{"formula": "MnS", "sg": "P6₃/mmc", "case": "-3.6% uniaxial strain along [0001]", "xc": "PET-OMat-S (machine-learned potential)", "cell volume per atom [Å³/atom]": 15, "measured": "unstrained MnS (F-43m): volume = 21.95 Å³/atom (diffraction)"}